Computed values

NiAs-type titanium monoantimonide / isotropic Eliashberg theory in PBEsol / superconducting temperature by isotropic Eliashberg theory: 0.0 K
Be<sub>2</sub>ScSi<sub>2</sub> (space group No. 139) / r2SCAN / volume: 13.6 Å³/atom
W<sub>2</sub>Cs<sub>3</sub>Br<sub>9</sub> (space group No. 160) / r2SCAN+rVV10 / largest atomic moment: 1.30 μB / magnetisation: 0.00 T / lead of parallel spins over the best other order: -147 meV per magnetic atom
Hf<sub>3</sub>Lu<sub>2</sub>La<sub>2</sub>O<sub>12</sub> (space group No. 2) / PBE / density: 8.45 g/cm³ / energy above competing phases: 46 meV/atom / cohesive energy: 7.34 eV/atom
SrNa<sub>2</sub>P<sub>4</sub>O<sub>12</sub> (space group No. 125) / r2SCAN / volume: 12.8 Å³/atom; vs expt.: volume 12.74 Å³/atom (diffraction)
V3Cr2B2C3 (space group Cmmm) / r2SCAN / density: 6.03 g/cm³ / energy above competing phases: 2 meV/atom / cohesive energy: 6.16 eV/atom / states at Fermi level: 0.41 per eV per atom
hexagonal close-packed ruthenium metal (10-11) / r2SCAN / work function: 4.95 eV; vs expt.: Ru (hcp, P63/mmc): work function 4.71 eV (298 K)
LaCuSb2 (space group P4/nmm) / PBE / formation energy: -0.73 eV/atom